Simulation summary

fergusonite LaNbO4 (C2/c), at 12 GPa
functional: PET-OMAD-S (machine-learned potential)
remark: without LO-TO splitting
maximum zone-center phonon frequency (no LO-TO splitting): 789 1/cm
lab value: LaNbO4 (C2/c): highest zone-centre phonon = 803 cm⁻¹ (at room temperature, by Raman spectroscopy, on a polycrystal)